orthorhombic InAuAl2P4 [Pmm2], uniaxial [010] strain of -1.6% by DFT-PBEsol -> lattice parameter a 3.897 angstrom, unit-cell edge length b 7.490 angstrom, unit-cell parameter c 5.889 angstrom, density 4.730 g/cm3, avg. NN distance rNN 2.380 angstrom, distance from phosphorus to the closest atom in its first coordination shell 2.345 angstrom
ZrMoPd6 [Pmm2], on the lattice of ZrMoNi6 by DFT-PBE -> N(E) within ~0.2 eV of EF 0.536 states/eV per atom
cubic NiHf2 [Fm-3m] by DFT-PBEsol -> N(E) within ~0.2 eV of EF 1.528 states/eV per atom, Fermi-surface average of vF 2.842 10⁵ m/s
trigonal SnMoS2Se2 [P3m1] by MACE-MPA-0 (machine-learned potential) (remark: doubtful: it includes the strain energy of another functional's geometry) -> formation energy per atom -0.3 eV per atom
beta-HGaO2 [Pmn2_1] by DFT-PBEsol -> static k value 14
trigonal BiAuNiSn [P3m1] by DFT-PBE -> basal-plane ρλ 9.874 10⁻¹⁶ Ω m², product of resistivity and electron mean free path along the c direction 15.82 10⁻¹⁶ Ω m²
tetragonal Mg2ScNbO6 [P4/mmm] by SevenNet-0+D3(BJ) (machine-learned potential) -> volume 13 Å³/atom
tetragonal ordered Hf0.5Zr0.5SiO4 [I-4m2], -4.5% (110) biaxial strain, out-of-plane dimension fixed by PET-OMat-S (machine-learned potential) -> E_strain 78.47 meV/atom, average in-plane stress (tensile positive) -27.67 GPa
monoclinic ordered In0.25Ga0.375Al0.375N [Pm], -0.5% isotropic strain within the (001) plane by PET-OMAD-S (machine-learned potential) -> volume 12 Å³/atom
rhombohedral Li2NbOsO6 [R3] by DFT-PBEsol (remark: doubtful) -> volume 10 Å³/atom
Pb3Ge13 [P3m1] by PET-OMat-S (machine-learned potential) -> frequency of the lowest Γ-point optical mode (negative values denote imaginary frequencies) 20.30 cm-1
C11b Cr2Al [I4/mmm], [110] axis strained by +2%, remaining dimensions unchanged by DFT-PBEsol -> frequency of the lowest Γ-point optical mode (negative values denote imaginary frequencies) 207.6 cm-1
orthorhombic NbTiO4 [Cmmm] by PET-OMat-S (machine-learned potential) -> volume 11 Å³/atom
cubic TiGeO4 [F-43m] by DFT-PBEsol -> volume 23 Å³/atom
orthorhombic HfSi [Cmmm] by DFT-r2SCAN -> N(E) within ~0.2 eV of EF 0.423 states/eV per atom, Fermi-surface average of vF 5.425 10⁵ m/s
orthorhombic NbVN2 [Imm2] by DFT-r2SCAN -> volume 10 Å³/atom
monoclinic Mg2Zn3CdO6 [Cm], uniaxial [010] strain of +3% by DFT-PBEsol -> volume 13 Å³/atom
tetragonal LiMgBi [P4/nmm] by DFT-PBEsol -> formation energy per atom -0.4 eV per atom
monoclinic H2PbO2 [Cm] by DFT-PBEsol -> density 6.874 g/cm3, avg. NN distance rNN 1.292 angstrom, lattice parameter a 6.439 angstrom, unit-cell edge length b 11.36 angstrom, unit-cell parameter c 3.936 angstrom, β angle of the conventional unit cell 125.9 deg [measured: H2PbO2 (phase not stated): density = 5.69 g/cm³]
CdZnSSe [P3m1] by PBE+D3(BJ) -> calculated minimum direct band gap 0.821 eV [measured: Cd0.5Zn0.5S0.5Se0.5 (wurtzite, P63mc): band gap = 2.45 eV (film, 300 K, optical transmission)]
orthorhombic Eu2Mn2Zn3Sb [Cmcm] by PBE+U -> total magnetic moment per atom 0.9 μ_B/atom
trigonal ordered In0.5Ga0.25Al0.25Sb [P3m1], +2.4% isotropic strain within the (0001) plane by HSE03 -> calculated E_gap 0.0 eV
hexagonal MnSb [P6_3/mmc], initial space group P63/mmc by DFT-r2SCAN -> N(E) within ~0.4 eV of EF 0.427 states/eV per atom, spin polarisation of the electronic states near the Fermi level 3.85 %, largest local spin magnetic moment μ_spin 3.462 μ_B [measured: ordered moment = 3.3 μB (powder, for Mn, 293 K, form factor extrapolated to H = 0, neutron diffraction)]
orthorhombic TiMoO4F2 [Pmmm], at p = 2 GPa by DFT-PBE (remark: doubtful) -> N(E) within ~0.2 eV of EF 0.232 states/eV per atom